First-principles data

At the r2SCAN level, SrNi2Ge [P6_3/mmc] shows a volume of 19.0 Å3/atom.

According to r2SCAN, Pb2SiS4 [P21/c] has a volume of 25.9 Å3/atom. Measurements on it find a volume of 24.43 Å³/atom (diffraction).

At the r2SCAN level, PaVB4 [Pbam] shows a volume of 10.3 Å3/atom.

According to r2SCAN, Ho3FeB7 [Cmcm] has a volume of 11.1 Å3/atom.